Computed values

rocksalt SnAs, applied [110]–[001] shear of +3.6% | PBEsol | DOS within ~0.2 eV of EF 0.334 states/eV per atom | average electron speed at the Fermi level 14.23 10⁵ m/s
orthorhombic Sn2TiGeO8 [Cmm2], in the unit cell of HfSn2GeO8 | LDA+U | hole effective mass mh* harmonically averaged over directions 1.589 m_e
α-TeO2 [P41212] | PBEsol | volume per atom 14.7 A^3/atom [lab value: volume 14.70 Å³/atom (diffraction)]
WMo2Si6 [C222], -1% uniaxial strain along [100] | PET-MAD-S 1.6 (machine-learned potential) (remark: without LO-TO splitting) | top zone-centre optical mode 417 1/cm